First-principles data

In2AlN3 (space group Immm); PET-MAD-S 1.6 (machine-learned potential); volume per atom: 11 Å³ per atom
MoReS4 (space group P-6m2); PBE+D3(BJ); volume per atom: 17 Å³ per atom
NbRu3O8 (space group Cmmm), -3% strain applied along the [100] axis; DFT-PBE; volume per atom: 11 Å³ per atom
SnSe (space group I4/mmm); rev-vdW-DF2; volume per atom: 27 Å³ per atom; vs experiment: SnSe (Fm-3m): volume 27.27 Å³/atom (diffraction)
Ga6P2AsSb3 (space group P3m1); PET-MAD-S 1.6 (machine-learned potential); volume per atom: 25 Å³ per atom
Sc3AlO6 (space group Cm); MACE-MPA-0 (machine-learned potential); volume per atom: 12 Å³ per atom
Sc2InN3 (space group P-3m1); DFT-PBE; volume per atom: 12 Å³ per atom
La3ScO6 (space group R-3), -0.5% biaxial strain in the (11-20) plane; DFT-PBE; volume per atom: 17 Å³ per atom
In2PAs (space group P-4m2); DFT-PBEsol; volume per atom: 27 Å³ per atom
BaI2 (space group P-62m); r2SCAN+D3(BJ); volume per atom: 42 Å³ per atom; vs experiment: BaI2 (Pnma): volume 42.18 Å³/atom (diffraction)
Ni3AgBi (space group P-6m2); DFT-PBE; volume per atom: 16 Å³ per atom
HfTa (space group C2/m); MACE-MPA-0 (machine-learned potential); volume per atom: 20 Å³ per atom
SrCa2MgSi2 (space group Pmn2_1); DFT-PBE; volume per atom: 29 Å³ per atom
Sr2HfRuO6 (space group C2/m), (001) biaxial strain, ε = -2%; DFT-PBE; volume per atom: 13 Å³ per atom
Ga4PAs3 (space group P3m1); PET-OMat-S (machine-learned potential); volume per atom: 23 Å³ per atom
Mg3GaP (space group Pm-3m); DFT-PBE; volume per atom: 24 Å³ per atom